rhombohedral CaSb₂Te₄ in R3̄m, no. 166 (gap: HSE06, wavelength: 1550, height: 155) was studied in r2SCAN+rVV10 with the gap of HSE06, with independent particles, where its highest principal refractive index at 1550 nm equals 4.60. Within a model fitted to full electron-phonon transport (PBEsol, on bands fitted to HSE06's, with spin-orbit coupling), tetragonal AgCd₂InS₄ (silver cadmium indium sulfide) in I4̄2m, no. 121 is found to have a peak power factor with holes of 7 μW/(cm K²). The (202̄1) facet of hexagonal La-Ni-Cu compound LaNi₄Cu in P6̄m2, no. 187 was studied in DFT (r2SCAN), where its surface energy equals 1.77 J/m2. Within DFT (r2SCAN), tetragonal InPaO₄ (indium protactinium oxide) in I4₁/amd, no. 141 is found to have a density of 9.14 g/cm³, an energy above competing phases of 54 meV/atom and a cohesive energy of 6.32 eV/atom. Within DFT (r2SCAN), ullmannite-type BiIrSe is found to have an electronic permittivity by r2SCAN of 20.92. monoclinic Sc₃CoGe₃ (scandium cobalt germanide) in C2/m, no. 12 was studied in DFT (r2SCAN), where its formation energy equals -0.80 eV/atom. Within DFT (r2SCAN), tetragonal LaMnFeSi₂ (lanthanum manganese iron silicide) in P4/nmm, no. 129 is found to have a magnetic moment of 0.00 μB/atom. Within strained cells' levels (r2SCAN, without spin-orbit coupling), CdBe2Se3 in Cc is found to have a holes' deformation potential of 1.7 eV. Within HSE06, on the structure from r2SCAN+U, monoclinic Li₄Ni₃Sn₃Sb₂O₁₆ in Cm, no. 8 is found to have an electronic permittivity of 3.71. The (145̄0) facet of rhombohedral Bi₆NbO₁₂ (bismuth niobium oxide) in R3̄, no. 148 was studied in DFT (r2SCAN), where its ionization potential equals 4.87 eV. The (210) facet of orthorhombic MgAlSi (magnesium aluminum silicide) in Pnma, no. 62 was studied in DFT (r2SCAN), where its work function equals 4.15 eV. hexagonal Mg-Sn compound Mg₇Sn in P6̄m2, no. 187 was studied in DFT (r2SCAN), where its formation energy equals -0.04 eV/atom. GdOCl in P4/nmm was studied in DFT (r2SCAN), where its density equals 6.62 g/cm³, its energy above competing phases equals -155 meV/atom and its cohesive energy equals 6.10 eV/atom. Within r2SCAN with independent particles and HSE06's gap, where absorption reaches 1 per μm, rhombohedral Cu₃ScSe₃ (copper scandium selenide) in R3̄, no. 148 (gap: HSE06, wavelength: 589, thickness: 500) (remark: by direct transitions alone, 0.21 eV above the indirect gap) is found to have a photon energy at which absorption reaches 1 per μm of 1.99 eV. Within r2SCAN+U, monoclinic Cu₆Mn₉O₂₀ (copper manganese oxide) in C2/m, no. 12 is found to have a density of 5.45 g/cm³ and an energy above competing phases of 22 meV/atom. Within DFT (r2SCAN), the (023) facet of karrooite (magnesium dititanate) is found to have an ionization potential of 7.13 eV. Within hybrid DFT (HSE06), orthorhombic potassium perbromate in Pnma, no. 62 is found to have a magnetic moment of 0.00 μB/atom. In the lab, BaTb2Te4 (Pnma) shows a volume of 35.22 Å³/atom (diffraction). orthorhombic BaTb₂Te₄ (barium terbium telluride) in Pnma, no. 62 was studied in DFT (r2SCAN), where its volume equals 36.1 Å³/atom. Within DFT (r2SCAN), tetragonal Y-Au compound YAu₂ in I4/mmm, no. 139 is found to have a magnetic moment of 0.00 μB/atom. Ca2LaCu6 in P6/mmm was studied in DFT (r2SCAN), where its volume equals 19.9 Å³/atom. Within DFT (r2SCAN), monoclinic Ti-Os compound Ti₅Os in C2/m, no. 12 is found to have a calculated band gap of 0.00 eV. rhombohedral Mg₄HgS₅ (magnesium mercury sulfide) in R3m, no. 160 was studied in hybrid DFT (HSE06), where its lattice thermal conductivity along a at 300 K by the Boltzmann equation in HSE06 equals 10.86 W/(m K), its lattice thermal conductivity along b at 300 K by the Boltzmann equation in HSE06 equals 10.86 W/(m K), its lattice thermal conductivity along c at 300 K by the Boltzmann equation in HSE06 equals 1.58 W/(m K), its free path beyond which half of the heat is carried at 300 K by the Boltzmann equation in HSE06 equals 24.9 nm, its mean lattice thermal conductivity with one isotope of each element at 300 K by the Boltzmann equation in HSE06 equals 8.09 W/(m K) and its share of the heat-carrying phonons' scattering that is by four-phonon collisions at 300 K by the Boltzmann equation in HSE06 equals 18.2 %. Within hybrid DFT (HSE06), monoclinic Y₄O₄S₃ in Cm, no. 8 is found to have a formation energy of -3.04 eV/atom. Within r2SCAN+rVV10, the (021) facet of orthorhombic Tb₃AlS₆ (terbium aluminum sulfide) in Cmc2₁, no. 36 is found to have a surface energy of 0.82 J/m2. Within DFT (r2SCAN), the (101̄3) facet of hexagonal LaNi₃Ge₂ (lanthanum nickel germanide) in P6₃/mmc, no. 194 (no spin) is found to have a work function of 3.70 eV. vacancy-ordered double perovskite cesium hexachlorotechnetate was studied in time-dependent LDA, where its main peak of electron energy loss by TDDFT equals 22.9 eV. Within DFT (r2SCAN), tetragonal Na₄SnSe₄ (sodium tin selenide) in P4̄2₁c, no. 114 is found to have an electronic permittivity of 4.45. CdAl4P4Se in R3m was studied in r2SCANh, where its calculated least direct gap equals 3.25 eV, its calculated band gap with spin-orbit coupling equals 2.27 eV, its density equals 3.23 g/cm³ and its energy above competing phases equals 34 meV/atom. Within DFT-PBEsol, tetragonal Ga₄Te (gallium telluride) in I4/m, no. 87 is found to have a density of 6.54 g/cm³, an energy above competing phases of 166 meV/atom and a states at Fermi level of 0.39 per eV per atom. Within DFT (r2SCAN), the (010) surface of Sr3Ga8 in Immm is found to have a surface energy of 0.86 J/m2. tetragonal BaY₂ZnO₅ (barium yttrium zinc oxide) in I4/mcm, no. 140 was studied in DFT (r2SCAN), where its magnetic moment equals 0.00 μB/atom. Ga2GeO4F2 in Pnma was studied in DFT (r2SCAN), where its lattice thermal conductivity in its best direction at 300 K by the Boltzmann equation in r2SCAN equals 12.68 W/(m K).